Formula & Symmetry & Case & expt. & Functional & Remark & Result \\
\hline
orthorhombic zinc silicon nitride & Pna2$_{1}$ & - & - & DFT-PBEsol & - & mean atomic volume 10.3 Å^3/atom \\
Bi4O4SeTe & C2/m & - & - & MACE-MPA-0 (machine-learned potential) & without LO-TO splitting & highest optical phonon frequency at Γ 412 cm⁻¹ \\
zinc-blende mercuric selenide & - & - & shear modulus 14.8 GPa (isotropic average of measured elastic constants), C11 61 GPa (cubic), C12 44 GPa (300 K), C44 23 GPa (single crystal), Poisson's ratio 0.361 (isotropic average of measured elastic constants) & Stillinger-Weber (force field) & - & polycrystalline shear modulus in the Voigt-Reuss-Hill approximation 18.81 GPa; isotropic Young's modulus in the Voigt–Reuss–Hill (VRH) scheme 50.32 GPa; elastic stiffness c11 70.47 GPa; elastic stiffness c12 42.16 GPa; elastic stiffness c44 22.76 GPa; Poisson's ratio ν$_{H}$ in the Hill approximation 0.337 \\
wurtzite beryllium telluride & - & [11$\bar{2}$0] axis strained uniaxially by -0.75% & BeTe (F-43m): highest zone-centre phonon 461 cm⁻¹ (film, Raman scattering) & DFT-PBEsol & without LO-TO splitting & highest optical phonon frequency at Γ 512 cm⁻¹ \\
rock-salt SnTe & Fm-3m & at 3 GPa & SnTe (Fm-3m) at ambient pressure: volume 31.45 Å³/atom (diffraction) & SevenNet-l3i5 (machine-learned potential) & - & mean atomic volume 30.8 Å^3/atom \\
LaCo$_{3}$Si & P4/nmm & - & - & DFT-PBE & - & largest on-site spin moment 1.200 μB \\
Au2AgSn & P-6m2 & - & - & BLYP & - & density of states within about 0.2 eV of the Fermi energy 0.472 states/eV per atom; Fermi-surface average of v$_{F}$ 7.782 10⁵ m/s \\
aurous sulfide & Pn$\bar{3}$m & at a pressure of 3 GPa & Au2S (Pn-3m) at ambient pressure: volume 21.09 Å³/atom (diffraction) & SevenNet-0+D3(BJ) (machine-learned potential) & - & mean atomic volume 23.3 Å^3/atom \\
ordered PbS$_{0.75}$Se$_{0.25}$ & R$\bar{3}$m & - & - & DFT-PBE & - & length of lattice vector a 4.284 Å; lattice constant c 41.99 Å; crystal density 7.494 g/cc; average nearest-neighbor distance ⟨d$_{NN}$⟩ 3.020 Å; shortest S nearest-neighbour distance 3.009 Å; longest S–X distance (X = first-shell neighbor) 3.012 Å \\
ordered Cd$_{0.5}$Zn$_{0.5}$Te & P$\bar{4}$m2 & biaxially strained by +2.4% in the (110) plane & - & PBE+D3(BJ) & - & directionally averaged hole effective mass (harmonic mean) 0.149 m_0; E$_{strained}$ − E$_{unstrained}$ 4.861 meV atom⁻¹; average in-plane normal stress (+ tensile, − compressive) 1.036 GPa \\
Sc$_{3}$AlGaN$_{5}$ & Imm2 & biaxially strained by +0.75% in the (010) plane & - & DFT-r2SCAN & - & E$_{strained}$ − E$_{unstrained}$ 1.636 meV atom⁻¹; average in-plane normal stress (+ tensile, − compressive) 3.298 GPa \\
InB2As2P & P3m1 & - & - & DFT-PBEsol & - & computed band gap E$_{g}$ 0.00 eV \\
beta-gallium(II) sulfide & - & biaxially strained by +2% in the (0001) plane & - & PBE+D3(BJ) & - & average in-plane normal stress (+ tensile, − compressive) 2.465 GPa \\
ordered In$_{0.5}$Ga$_{1.5}$O$_{3}$ & Cm & - & In0.5Ga1.5O3 (alloy, monoclinic beta-Ga2O3 type (dominant), C2/m): band gap 4.55 eV (film) & SCAN & - & computed smallest direct gap 2.182 eV \\
LiFeN & P6$_{3}$mc & [0001] axis strained uniaxially by +0.75% & - & MACE-MPA-0 (machine-learned potential) & doubtful: it relaxed to a cell whose proportions differ from the given one's by over 8%; without LO-TO splitting & highest optical phonon frequency at Γ 433 cm⁻¹ \\
wurtzite ZnS & P63mc & started as wurtzite & - & PET-OMAD-S (machine-learned potential) & - & ΔE (vs. P63mc phase) 1.20 meV atom⁻¹ \\
lithium chromate & Cmcm & - & - & HSEsol & - & computed smallest direct gap 3.703 eV \\
HfTiSiGe & Pm & biaxially strained by -2% in the (001) plane & - & DFT-PBEsol & - & length of lattice vector a 5.066 Å; b lattice parameter 3.604 Å; lattice constant c 7.380 Å; crystal density 8.563 g/cc; average nearest-neighbor distance ⟨d$_{NN}$⟩ 2.514 Å; shortest Hf nearest-neighbour distance 2.582 Å \\
cubic lithium bismuthide & - & - & - & revPBE & - & conduction-band effective mass 0.34 m_0 \\
Ga5As4Sb & Cm & - & - & r²SCAN+D3(BJ) & - & conduction-band effective mass 0.04 m_0 \\
chalcopyrite-type zinc tin phosphide & - & - & - & PET-MAD-S 1.6 (machine-learned potential) & - & mean atomic volume 22.7 Å^3/atom \\
15R-silicon carbide & - & biaxially strained by -1% in the (0001) plane & unstrained SiC (15R, R3m): static permittivity 9.66 (in the basal plane, 300 K) & DFT-PBEsol & - & low-frequency dielectric constant 10.5 \\
SiZrSnS$_{6}$ & P3m1 & - & - & DFT-PBEsol & doubtful: it includes the strain energy of another functional's geometry & E$_{form}$ -0.50 eV per atom \\
Hf2Au & I4/mmm & +1.5% biaxial strain in the (001) plane & unstrained Hf2Au (I4/mmm): volume 20.19 Å³/atom (diffraction) & PET-OMat-S (machine-learned potential) & - & mean atomic volume 20.7 Å^3/atom \\